DFT results

Bi<sub>5</sub>HfLa<sub>3</sub> (P6<sub>3</sub>/mcm, hexagonal) by r2SCAN meta-GGA -> volume 30.7 Å³/atom; vs experiment: volume = 29.77 Å³/atom (293 K, diffraction)